Q: What does HSE06 give for monoclinic ScGaN₂ (Cm) (-2% uniaxial strain along [010])?
A: The calculated direct gap Eg,dir is 3.178 eV, the energy relative to the unstrained structure is 3.279 meV/atom and the uniaxial stress (tension positive) is -4.252 GPa.

Q: What does HSE06 give for trigonal Sr₃Ti₂ZrO₉ (P-3m1)?
A: The calculated direct gap Eg,dir is 3.990 eV, the mh* (harmonic average over directions) is 1.150 m0, the Hill shear modulus is 111.4 GPa, the Young's modulus E in the Hill approximation is 277.5 GPa, the c11 is 329.7 GPa and the c12 is 108.7 GPa.

Q: What does PBEsol+DMFT give for tetragonal LaRh₂PtB (P4/mmm)?
A: The highest long-lived on-site d-electron moment in the paramagnetic (PM) phase is 0.043 Bohr magnetons, the largest instantaneous d-electron local moment is 1.202 Bohr magnetons and the mass enhancement factor is 1.069.

Q: What does PBEsol give for trigonal Ta₂ZrCN₂ (P3m1)?
A: The wavenumber of the lowest-lying optical phonon at the Brillouin zone centre (negative if imaginary) is 97.57 cm^-1.

Q: What does HSE06+D3(BJ) give for monoclinic C₂MgN₂S₂ (P2₁/c)?
A: The wavenumber of the lowest-lying optical phonon at the Brillouin zone centre (negative if imaginary) is 10.30 cm^-1.

Q: What does EAM (force field) give for tetragonal PdNi₄ (I4/m)?
A: The highest Γ-point phonon frequency of the simulation cell is 287.5 cm^-1.

Task: estimate the HISS result for cubic IrGe (P2₁3).
Answer: B0 256 GPa

Task: estimate the HSE06 result for monoclinic InAl₄As₂Sb₃ (Cm) (+2% uniaxial strain along [010]).
Answer: calculated energy band gap 1.49 eV

Q: What does PET-MAD-S 1.6 (machine-learned potential) give for hexagonal ScAgGa (P-6m2) (+1.5% uniaxial strain along [1-100])?
A: The wavenumber of the lowest-lying optical phonon at the Brillouin zone centre (negative if imaginary) is 76.15 cm^-1.

Task: estimate the MACE-MPA-0+D3(BJ) (machine-learned potential) result for tetragonal RbBe₄As₃ (P4/mmm).
Answer: B0 47 GPa

Task: estimate the PBEsol result for Cd2SeS (C2/m).
Answer: enthalpy of formation -0.51 eV atom⁻¹

Q: What does PBEsol give for cubic Pt₆Zn₂N (Fm-3m) (remark: without LO-TO splitting)?
A: The maximum zone-center phonon frequency (no LO-TO splitting) is 487 cm^-1.

Task: estimate the r2SCAN result for orthorhombic In₂GaAlN₂P₂ (Amm2).
Answer: enthalpy of formation -0.31 eV atom⁻¹

Task: estimate the HSE06 result for monoclinic Na₂ZrO₃ (sodium zirconate) (C2/c).
Answer: calculated direct gap Eg,dir 5.349 eV

Task: estimate the MACE-MPA-0+D3(BJ) (machine-learned potential) result for trigonal selenium (P3₁21) (+0.75% uniaxial strain along [1-100]).
Answer: energy relative to the unstrained structure 0.063 meV/atom and uniaxial stress (tension positive) 0.095 GPa

Task: estimate the SevenNet-l3i5 (machine-learned potential) result for tetragonal HfZr₂PbO₈ (I-42m) (at 2.5 GPa).
Answer: V/N 11.8 Å^3/atom

Q: What does HSE06 give for monoclinic GaNbO₄ (gallium niobate) (C2/m)?
A: The V/N is 12.4 Å^3/atom.
When GaNbO4 (C2) is measured, the volume is 12.59 Å³/atom (diffraction).

Task: estimate the PBEsol result for Hf3RuCd2 (P4/mmm).
Answer: B0 129 GPa

Q: What does LDA give for monoclinic ZnCd₂O₃ (Cc) (remark: doubtful: it includes the strain energy of another functional's geometry)?
A: The enthalpy of formation is -1.25 eV atom⁻¹.

Q: What does r2SCAN give for rhombohedral SiGe (R-3m) (+2% biaxial strain in the (11-20) plane)?
A: The V/N is 22.1 Å^3/atom.

Task: estimate the PBEsol result for tetragonal HfZrMoRh (P4mm).
Answer: wavenumber of the lowest-lying optical phonon at the Brillouin zone centre (negative if imaginary) 95.25 cm^-1

Task: estimate the HSE12s result for orthorhombic Ca₂PdNiZn (Imm2).
Answer: calculated energy band gap 0.00 eV

Q: What does PET-MAD-S 1.6 (machine-learned potential) give for tetragonal HfMoSn (I4/mmm)?
A: The V/N is 20.0 Å^3/atom.

Task: estimate the HSEsol result for tetragonal Cs₂HgTe₂ (I4/mmm).
Answer: strong optical absorption onset E_onset at 10 μm⁻¹ 3.393 eV, reflectivity R(λ = 589 nm) 12.75 %, refractive index at 589 nm 2.111, extinction coefficient at 589 nm 0.000, refractive index at 193 nm 1.774 and extinction coefficient at 193 nm 0.947